Computed values

At the LDA level, ZrNiAuAl (P-3m1) shows a V/N of 15.9 A^3/atom.

At the GW (G0W0@r²SCAN) level, NaLiBF5 (C2/c) shows a calculated E_gap of 12.02 eV.

According to PET-MAD-S 1.6 (machine-learned potential), NaSrAlF6 (P312) has a softest optical mode frequency at q = 0 (negative if unstable) of 29.04 1/cm.

In experiments on SrTiO3 (I4/mcm), the volume is 11.84 Å³/atom (diffraction). According to LDA, tetragonal strontium titanium trioxide (I4/mcm) has a V/N of 11.5 A^3/atom.

At the GGA-PBEsol level, Pr2CuNi3B4 (C222) shows a density of 7.644 g/cm³, a mean nearest-neighbor separation of 2.181 Å, a lattice constant a of 4.913 Å, a lattice parameter b of 10.14 Å, a unit-cell parameter c of 4.925 Å and a mean distance between the nickel site and the 4 closest atoms of 2.024 Å.

At the GGA-PBEsol level, cadmium diphosphide (CdP2) (I4_122) shows a compression modulus of 55 GPa.

In the lab, unstrained PtTe (ZrCl-type rhombohedral, R-3m) shows a = 3.961, c = 19.815 Å (200 K, hexagonal setting, single crystal x-ray diffraction). At the r²SCAN+D3(BJ) level, PtTe (R-3m) (+0.8% biaxial strain in the (0001) plane) shows a lattice constant a of 3.987 Å, a unit-cell parameter c of 20.00 Å, a density of 11.68 g/cm³, a mean nearest-neighbor separation of 2.605 Å, a shortest center-to-vertex distance in the Pt coordination polyhedron of 2.605 Å and a largest Pt–ligand distance in the first coordination shell of 2.731 Å.

According to r²SCAN, KAuCl2 (P6_3/mmc) (remark: without LO-TO splitting) has a highest-frequency Γ mode without LO–TO splitting of 351 1/cm.

According to BEEF-vdW, In3Te2 (C2/m) has a V/N of 34.1 A^3/atom.

According to GGA-PBEsol, Fe2CoIr6 (P-31m) (+3% biaxial strain in the (0001) plane) has a lattice constant a of 4.764 Å, a unit-cell parameter c of 6.285 Å, a density of 17.80 g/cm³, a mean nearest-neighbor separation of 2.569 Å, a shortest center-to-vertex distance in the Ir coordination polyhedron of 2.569 Å and a largest Ir–ligand distance in the first coordination shell of 2.752 Å.

According to HLE16, Zn4SSeTe2 (R3m) has a me* of 0.22 mₑ.

According to SCAN+rVV10, AcCuF6 (C2/m) (at 10 GPa) has a calculated E_gap of 2.17 eV.